Crystal  Symmetry  Case  Method  Result  observed
Zr₂Nb₃Fe  R3̄m  -  r2SCAN  cell parameter a 5.597 Å; lattice parameter c 12.33 Å  -
PtAg₄  R3̄m  Zn substituting for Ag (next to 12 Ag), on 1 of 28 sublattice sites  r2SCAN  cell parameter a 2.843 Å; lattice parameter c 35.52 Å; ⟨d⟩ from the doped site to its 12 NNs 2.847 Å; ΔV_atom/V_atom -0.504 %  -
inverse perovskite Ba3PbO  Pm-3m  -  r2SCAN  cell parameter a 5.486 Å  a = 5.459 Å (diffraction)
Zr₂NbSi₂  P4/mbm  Mn substituting for Nb, on 1 of 6 sublattice sites  r2SCAN  cell parameter a 6.863 Å; lattice parameter c 3.758 Å; ⟨d⟩ from the doped site to its 4 NNs 2.710 Å; ΔV_atom/V_atom -0.274 %  -
Zr4NbPd3  -  (110) film, about 7 Å thick  PBEsol  cell parameter a 4.813 Å; b lattice parameter 12.69 Å; average nearest-neighbour interatomic distance 2.783 Å; vertical distance between the top and bottom atoms 4.837 Å  -
NaInGe₂O₆ pyroxene  -  -  HSE06  cell parameter a 10.29 Å; b lattice parameter 9.215 Å; lattice parameter c 5.635 Å  a = 10.222, b = 9.181, c = 5.593 Å (single crystal, 293 K, single-crystal X-ray diffraction, on the paper's own axes)
Y2CoNi3As4  C222  Cu substituting for Ni (5-fold site), 1 in 9  r2SCAN  cell parameter a 5.793 Å; b lattice parameter 5.805 Å; lattice parameter c 9.531 Å; ⟨d⟩ from the doped site to its 5 NNs 2.418 Å; ΔV_atom/V_atom 0.748 %  -
RbFeS₂  C2/m  -  PBEsol  cell parameter a 8.477 Å; b lattice parameter 11.40 Å; lattice parameter c 5.153 Å  -
Tl₂ZnF₄  I4/mmm  -  HSE06  cell parameter a 4.147 Å; lattice parameter c 14.25 Å; ρ_calc 7.452 g/cm3; average nearest-neighbour interatomic distance 2.286 Å; shortest interatomic distance 1.996 Å  a = 4.105, c = 14.1 Å (K2NiF4 type)
Pt₅Zn₃  Cmmm  Hg substituting for Zn (next to 8 Pt and 4 Zn), Hg doping level: 8.33%  r2SCAN  cell parameter a 7.450 Å; b lattice parameter 7.951 Å; lattice parameter c 3.983 Å; ⟨d⟩ from the doped site to its 12 NNs 2.821 Å; ΔV_atom/V_atom 1.606 %  -
GeSi₇  P4̄m2  -  r2SCAN  cell parameter a 3.867 Å; lattice parameter c 10.91 Å  -
Ta2Ru  Fmmm  -  r2SCAN  cell parameter a 4.498 Å; b lattice parameter 4.500 Å; lattice parameter c 9.763 Å; ρ_calc 15.56 g/cm3; average nearest-neighbour interatomic distance 2.755 Å; Ta–neighbour distance averaged over the 14 closest atoms 2.964 Å  -
ZnTe (zinc telluride)  -  Mn substituting for Zn, on 1 of 16 sublattice sites  r2SCAN  cell parameter a 6.128 Å; ⟨d⟩ from the doped site to its 4 NNs 2.714 Å; ΔV_atom/V_atom 0.688 %  -
Al₂S₃ (aluminum sulfide)  I4₁md  Te substituting for S (3-fold site), on 1 of 24 sublattice sites  r2SCAN  cell parameter a 6.786 Å; lattice parameter c 10.69 Å; ⟨d⟩ from the doped site to its 3 NNs 2.612 Å; ΔV_atom/V_atom 2.300 %  -
BaMgPt₂Al  I4̄m2  -  r2SCAN  cell parameter a 4.316 Å; lattice parameter c 11.67 Å  -
Hf₂Ta₂SSe₇  P3m1  Nb substituting for Ta (next to 3 S and 3 Se), on 1 of 6 sublattice sites  r2SCAN+D3(BJ)  cell parameter a 3.609 Å; lattice parameter c 24.68 Å; ⟨d⟩ from the doped site to its 6 NNs 2.589 Å; ΔV_atom/V_atom 0.008 %  -